DFT results

DFT-PBEsol run on Ru2IrNi (P2/m, #10), at 10 GPa finished: V/N = 13 Å3/atom
SevenNet-l3i5 (machine-learned potential) run on arsenopyrite-type OsAsS finished: V/N = 17 Å3/atom
MACE-MPA-0 (machine-learned potential) run on Y2SSe2 (P-6m2) finished: V/N = 30 Å3/atom
DFT-PBE run on wurtzite CuI, +3% uniaxial strain along [0001] finished: V/N = 29 Å3/atom [experimental value: unstrained CuI (P63mc): volume = 28.51 Å³/atom (diffraction)]
vdW-DF-cx run on WPtS4 (P2/m, #10), at 1 GPa finished: V/N = 18 Å3/atom
PET-OMAD-S+D3(BJ) (machine-learned potential) run on CuBiPCl (R3m, #160), at 1 GPa finished: V/N = 23 Å3/atom
DFT-PBE run on ordered PtGe0.5Si0.5 (Pmma, #51) finished: V/N = 16 Å3/atom
DFT-r2SCAN run on BeAl (P-6m2, #187), at 6 GPa finished: V/N = 12 Å3/atom
PBE+U run on GdRuSi3 (Pm-3m, #221) finished: V/N = 17 Å3/atom
PET-MAD-S 1.6 (machine-learned potential) run on ordered Hf0.25Zr0.25Ti0.5O2 (C222, #21), +1.5% uniaxial strain along [010] finished: V/N = 13 Å3/atom
PET-OMat-S (machine-learned potential) run on SMoO6 (P4/mbm, #127) finished: V/N = 11 Å3/atom [experimental value: SMoO6 (C2/c): volume = 14.02 Å³/atom (diffraction)]
revPBE+U+D3(BJ)-ATM run on Mg3ZnO4 (P4/mmm) finished: V/N = 9 Å3/atom
DFT-PBE run on PdSb2 (C2/c, #15), -1.2% biaxial strain in the (001) plane finished: V/N = 27 Å3/atom [experimental value: unstrained PdSb2 (Pa-3): volume = 22.51 Å³/atom (diffraction)]
SevenNet-0 (machine-learned potential) run on Hf2TiGeO8 (Cm, #8), +0.5% biaxial strain in the (001) plane finished: V/N = 13 Å3/atom
SevenNet-0 (machine-learned potential) run on AgAl (P-6m2, #187) finished: V/N = 17 Å3/atom [experimental value: AgAl (R-3m): volume = 17.18 Å³/atom (diffraction)]
DFT-PBE run on TiMoN2 (P6_3/mmc, #194) finished: V/N = 10 Å3/atom
DFT-PBEsol run on LiNi2Sn (Fm-3m) finished: V/N = 13 Å3/atom [experimental value: volume = 13.25 Å³/atom (diffraction)]
DFT-PBE run on IrAg3 (Pmm2) finished: V/N = 17 Å3/atom
DFT-PBE run on ordered Sn0.5Ge0.5O2 (Cmmm, #65), +3% biaxial strain in the (010) plane finished: V/N = 12 Å3/atom
rigid-ion Morse (force field) run on BaCaZr2O6 (Imm2), -1.5% uniaxial strain along [100] finished: V/N = 14 Å3/atom
DFT-PBE run on ordered In0.4Ga0.6P0.2Sb0.8 (R3m, #160), -1% biaxial strain in the (10-10) plane finished: V/N = 30 Å3/atom
DFT-PBE run on CsGeI2Br (Pmmm), +2% biaxial strain in the (001) plane finished: V/N = 42 Å3/atom
MACE-MPA-0 (machine-learned potential) run on B2 MgGd finished: V/N = 28 Å3/atom [experimental value: volume = 27.96 Å³/atom (diffraction)]
revPBE run on ordered Si0.5Ge0.5 (P-3m1, #164), +4.5% biaxial strain in the (0001) plane finished: V/N = 24 Å3/atom
SevenNet-l3i5 (machine-learned potential) run on Lu2Pb2O7 (C2/m, #12) finished: V/N = 17 Å3/atom
optB86b-vdW run on PbZnTe2 (P3m1, #156) finished: V/N = 36 Å3/atom
PET-MAD-S 1.6 (machine-learned potential) run on TaSbO5 (I4mm), at 8 GPa finished: V/N = 17 Å3/atom
optB88-vdW run on TiW3 (Ama2, #40) finished: V/N = 16 Å3/atom
rigid-ion Morse (force field) run on ordered Sn0.75Si0.25O2 (P2, #3), +3% uniaxial strain along [100] finished: V/N = 11 Å3/atom
PET-OMat-S (machine-learned potential) run on RuBiFe2O6 (R3) (remark: not the ground state) finished: V/N = 12 Å3/atom
MACE-MPA-0 (machine-learned potential) run on ZrNbGe2 (Immm, #71) finished: V/N = 18 Å3/atom
r²SCAN+rVV10 run on YAlAs2 (P4/mmm, #123) finished: V/N = 22 Å3/atom